Computed values

[r²SCAN] Bi4Te2Se (space group R-3m), neutral vacant selenium site (Va_Se), 28-atom cell, from the pure elements (remark: doubtful: it includes the strain energy of another functional's geometry): energy of formation = 2.09 eV
[PBE] YB2C2 (space group C2/m): density of states within about 0.4 eV of the Fermi energy = 0.173 states/eV per atom
[PBEsol] aluminum nitride (AlN), lead replacing aluminum (Pb_Al), under +1% of biaxial strain in the (0001) plane, 2.78% Pb: cell parameter a = 3.138 Å, lattice constant c = 5.017 Å, ⟨d_NN⟩ (dopant site, 4-fold coordination) = 2.236 Å, relative change in volume per atom = 1.145 %
[HSE06] WSSe (space group P-3m1), neutral vacant tungsten site (Va_W), 24-atom cell (remark: doubtful: the moment doesn't fit the electron count, so bands are partly filled on this k-mesh): theoretical highest occupied to lowest unoccupied eigenvalue gap = 0.000 eV, total spin magnetic moment of the cell = 1.5 μB, largest atomic spin magnetic moment = 0.144 μB
[r2SCAN+D3(BJ)] beta-indium monoselenide, neutral vacant indium site (Va_In), 32-atom cell (remark: doubtful: the moment doesn't fit the electron count, so bands are partly filled on this k-mesh): total spin magnetic moment of the cell = 0.555 μB, largest atomic spin magnetic moment = 0.045 μB
[WC] rocksalt yttrium antimonide, tin replacing antimony (Sn_Sb), 25% Sn: density of states within about 0.4 eV of the Fermi energy = 0.347 states/eV per atom
[rev-vdW-DF2] MoSeTe (space group P-6m2): cell parameter a = 3.416 Å, lattice constant c = 13.53 Å
[PBEsol] Al3AsSb2 (space group P3m1), (11-20) surface plane, 6.4 Å film: ionisation energy = 5.07 eV
[GLLB-SC] ordered GeS0.5Se0.5 (space group P21/m): average electron effective mass = 0.28 m_e
[PBE] fluorite-type cobalt disilicide (space group Fm-3m), arsenic replacing silicon (As_Si), 1 in 16 (remark: doubtful: it includes the strain energy of another functional's geometry): substitutional energy = 0.85 eV
[PW91] KAu4Sn2 (space group I4/mcm), neutral vacant tin site (Va_Sn), 28-atom cell, from the pure elements (remark: doubtful: it includes the strain energy of another functional's geometry): energy of formation = 1.42 eV
[LDA] PbSn3O4 (space group P4mm), gallium replacing tin (Ga_Sn) (site 3 of 3), 8.33% Ga: theoretical highest occupied to lowest unoccupied eigenvalue gap = 0.000 eV
[PBE] MnFeB8 (space group P2/m) (remark: doubtful): density of states within about 0.2 eV of the Fermi energy = 0.190 states/eV per atom, spin polarization around the Fermi energy = -12.38 %
[HSE06@PBE] ordered Ga0.75Al0.25N (space group Cm), (010) surface plane, 4.7 Å film: theoretical min. direct gap = 2.762 eV [expt.: Ga0.75Al0.25N (alloy, P63mc): band gap = 3.95 eV (film, 106 nm, 300 K, spectroscopic ellipsometry)]
[PBE] ordered LiCl0.5I0.5 (space group R-3m), (11-20) surface plane, 4.0 Å film: electron affinity = 2.08 eV
[PBEsol] Co2NiSi6 (space group P-3m1): V/N = 12.6 Å^3/atom
[HSEsol] CrVO4-type PVO4 (space group Cmcm) (remark: not the ground state): largest atomic spin magnetic moment = 1.882 μB [expt.: ordered moment = 0.8 μB (for V, 2 K, neutron powder diffraction)]
[PBEsol] Hf2VCN2 (space group Imm2), (010) surface plane, 8.9 Å film (remark: not the ground state; doubtful): surface formation energy = 1.53 J/m^2
[AM05] Fe2Ni3, (001) film, about 13 Å thick ({110} on the underlying cubic axes), with Pd for the outermost Ni: magnetization M = 1.47 μB/atom
[PBE+D3(BJ)] ordered W0.5Mo0.5SSe (space group Cm), two-dimensional crystal, 1 layer: avg. NN distance r_NN = 2.447 Å, thickness excluding van der Waals radii = 3.396 Å, cell parameter a = 3.216 Å, length of lattice vector b = 5.569 Å
[LDA] Ba2ZrTaO6 (space group Fm-3m): E_form = -3.65 eV atom⁻¹
[PBEsol] ordered Zr0.5Ti0.5O2 (space group C2/m), (100) surface plane, 18.2 Å film: avg. NN distance r_NN = 1.908 Å, film thickness (nucleus to nucleus) = 16.65 Å, minimum nearest-neighbour distance = 1.801 Å
[LDA] niobium phosphide (NbP) (space group P-6m2), (11-20) surface plane, 8.3 Å film: electron work function = 4.34 eV
[PBE] CuAl2-type chromium diantimonide (space group I4/mcm), (101) surface plane, 10.8 Å film: magnetization M = 0.76 μB/atom
[PBE] HfPtGe2 (space group Pmn21), (100) surface plane, 7.7 Å film: surface formation energy = 1.32 J/m^2
[PBE0@PBE] aluminium oxyfluoride (AlOF) (space group Pmmn), two-dimensional crystal, 1 layer: theoretical bandgap = 8.23 eV
[WC] InAlS3 (space group R32) (remark: doubtful: it includes the strain energy of another functional's geometry): E_form = -0.95 eV atom⁻¹
[HSEsol] CdGeBr4Cl2, two-dimensional crystal: ionisation energy = 7.99 eV
[PBEsol] MnCo4Ni3 (space group P-4m2): cell parameter a = 3.506 Å, lattice constant c = 6.904 Å
[r²SCAN] barium ditelluride (BaTe2) (space group I4/mcm): theoretical largest gap near E_F = 0.748 eV, theoretical highest occupied to lowest unoccupied eigenvalue gap = 0.748 eV
[AM05] LuAu2In (space group Fm-3m), magnesium replacing indium (Mg_In), 1 in 8 (remark: doubtful: it includes the strain energy of another functional's geometry): substitutional energy = -0.45 eV
[rev-vdW-DF2] laurionite (HPbOCl), antimony replacing lead (Sb_Pb), 1 in 8: substitutional energy = 1.91 eV